{"formula": "ordered W0.5Mo0.5O3", "sg": "Pmma", "case": "(100) plane strained biaxially by +2%", "xc": "PET-OMat-S (machine-learned potential)", "volume [Å³/atom]": 15}
{"formula": "SnGa2Te4", "sg": "I-4m2", "case": "at 4 GPa", "xc": "GGA-PBE", "volume [Å³/atom]": 28}
{"formula": "KSc3VP4", "sg": "P-43m", "case": "(001) plane strained biaxially by +1.2%", "xc": "DFT-LDA", "volume [Å³/atom]": 26}
{"formula": "TaTiC", "sg": "P-3m1", "xc": "SCAN", "volume [Å³/atom]": 13}
{"formula": "MgZn3S4", "sg": "Pmc21", "xc": "SevenNet-l3i5+D3(BJ) (machine-learned potential)", "volume [Å³/atom]": 20}
{"formula": "CuBr-IV", "sg": "P4/nmm", "case": "(001) plane strained biaxially by +1.5%", "xc": "r2SCAN+D3(BJ)", "volume [Å³/atom]": 21, "experimental value": "unstrained CuBr (F-43m): volume = 23.09 Å³/atom (diffraction)"}
{"formula": "Ga2BP3", "sg": "P3m1", "xc": "PET-OMAD-S (machine-learned potential)", "volume [Å³/atom]": 17}
{"formula": "InS", "sg": "I4/mcm", "xc": "PET-OMAD-S (machine-learned potential)", "volume [Å³/atom]": 24, "experimental value": "InS (Pnnm): volume = 23.29 Å³/atom (diffraction)"}